r2SCAN+D4 predicts that a neutral Se-on-Te antisite in Al2TeSe (R3m) (52-atom cell, from the pure elements) (remark: doubtful: it includes the strain energy of another functional's geometry) has a formation energy of -1.0 eV. GGA-PBE predicts that a 2D form of PbSi4C4Sn (R3m) (2-layer-thick film) has a DOS within ~0.2 eV of EF of 0.153 states/eV per atom. HSE06@PBE gives a 2D form of BN (P-6m2) (4-layer-thick film) a theoretical band gap of 5.7 eV. In the lab, BN (P-6m2) shows an optical gap of 5.83 eV (film, 1 layer, UV-vis absorption). vdW-DF-cx gives ordered NbBr2.5Cl1.5 (Cm) a ΔEf of -1.6 eV per atom. GGA-PBEsol predicts that a TiN(110) slab (film 10.4 angstroms in thickness) has a surface energy σ of 3.0 J/m2. r²SCAN gives an ordered Sn1.5Ge0.5C(11-20) slab (P3m1) (film 7.6 angstroms in thickness) a surface energy σ of 0.9 J/m2. GGA-PBE gives a neutral H interstitial in SnGeSi2O8 (Imm2) (36-atom cell, from the pure elements) (remark: doubtful: it includes the strain energy of another functional's geometry) a formation energy of 2.0 eV. r²SCAN gives a neutral Zn vacancy in C15 HfZn2 (Fd-3m) (24-atom cell) (remark: doubtful) a DOS within ~0.4 eV of EF of 0.887 states/eV per atom. GGA-PBE predicts that a CrSi(11-20) slab (P63/mmc) (film 8.3 angstroms in thickness) (remark: doubtful) has a DOS within ~0.2 eV of EF of 0.389 states/eV per atom and a spin polarization near the Fermi level of -7.71 %. r2SCAN+rVV10 predicts that arsenic replacing tellurium (site 2 of 3) in WMoSeTe3 (P3m1) (8.33% As substitution) has a theoretical widest gap in the density of states around EF of 0.591 eV and a theoretical energy gap between occupied and unoccupied states of 0.000 eV. GGA-PBE predicts that a MnP-type NiSi(001) slab (Pnma) (film 13.8 angstroms in thickness) (remark: doubtful: it includes the strain energy of another functional's geometry) has a surface energy σ of 1.9 J/m2. MACE-MPA-0 (machine-learned potential) predicts that ordered Cd0.25Zn0.75O (Pm) has an atomic volume of 13 Å^3/atom. GGA-PBEsol gives B substituting for C (next to 6 Zr) in Zr3NbC4 (R-3m) (1 in 16) a substitution energy of 1.1 eV. GGA-PBE gives an YNbO4(001) slab (P2/c) (film 10.5 angstroms in thickness) an electron affinity (EA) of 3.7 eV. PBEsol+D3(BJ) gives a Na6PbO5(100) slab (I4mm) (film 11.7 angstroms in thickness) (remark: doubtful: it includes the strain energy of another functional's geometry) a surface energy σ of 1.3 J/m2. GGA-PBEsol predicts that the (100) surface of SrCl2 (Pnnm) (16.5 Å film) has a valence band maximum below the vacuum level of 7.5 eV. GGA-PBE gives a NiSi2(111) slab (Fm-3m) (film 12.5 angstroms in thickness) an electron work function of 4.4 eV. Experimentally, NiSi2 (Fm-3m) has a work function of 5.03 eV. GGA-PBE predicts that a ZrNiGe2(100) slab (Pmn21) (film 5.9 angstroms in thickness) has an average nearest-neighbor distance of 2.527 Å, a slab thickness between the outermost nuclei of 4.408 Å and a smallest interatomic separation of 2.346 Å. GGA-PBEsol predicts that ZrTiN2O (Cc) has a theoretical smallest valence-to-conduction band gap at the same k-point of 1.782 eV. GGA-PBE gives neutral tin on the germanium site in ordered Sn0.5Ge0.5 (R-3m) (28 atoms per supercell) an average outward displacement of the defect's nearest neighbors of 0.133 Å and a maximum displacement of a host atom from its unrelaxed position of 0.137 Å. GGA-PBE predicts that an AlGa2N3(100) slab (Imm2) (film 6.3 angstroms in thickness) (remark: doubtful: it includes the strain energy of another functional's geometry) has a surface energy σ of 2.0 J/m2. optB88-vdW predicts that 1T-HfS2 (P-3m1) (under +3% of biaxial strain in the (0001) plane) has a theoretical widest gap in the density of states around EF of 1.107 eV and a theoretical energy gap between occupied and unoccupied states of 1.107 eV. Experiment gives unstrained HfS2 (1T octahedral layered, P-3m1) a band gap of 1.96 eV. GGA-PBEsol predicts that a neutral missing oxygen atom (next to 1 Ga and 2 Ge) in alpha-Ga4GeO8 (26 atoms per supercell) has an average outward displacement of the defect's nearest neighbors of -0.106 Å and a maximum displacement of a host atom from its unrelaxed position of 0.323 Å. r2SCAN+D3(BJ) predicts that AlInO3 (R3c) has an electron effective mass m* of 0.30 m_0. GGA-PBE gives a Ta2O5(010) slab (Cmmm) (film 19.7 angstroms in thickness) a valence band maximum below the vacuum level of 5.6 eV. PET-OMAD-S (machine-learned potential) gives rock-salt AgCl a ΔEf of -0.4 eV per atom. When it is measured, the formation enthalpy is -127.1 kJ/mol (chlorargyrite, 298.15 K). HSE06@PBE gives an A-type Y2O3(11-20) slab (film 7.3 angstroms in thickness) an electron affinity (EA) of 1.4 eV. As measured, Y2O3 (Ia-3) has an electron affinity of 1.84 eV. HSE predicts that a sheet of SnPtS2Se2 (Pm) (1 layer) has a theoretical smallest valence-to-conduction band gap at the same k-point of 2.112 eV. r2SCAN+D3(BJ) gives WSSe (P-3m1) an electron effective mass m* of 0.53 m_0. GGA-PBEsol gives a (100) film of GeSiN2O (about 10 Å thick (on the ordered crystal's own axes), with Sb for the outermost N) a valence band maximum below the vacuum level of 4.5 eV. PBE+D3 predicts that CuI (P3m1) has an atomic volume of 27 Å^3/atom. When CuI (F-43m) is measured, the volume is 27.74 Å³/atom (diffraction). GGA-PBEsol gives an YB6(111) slab (Pm-3m) (film 9.3 angstroms in thickness) an electron work function of 4.6 eV. Experimentally, YB6 (Pm-3m) has a work function of 2.22 eV (thermionic emission).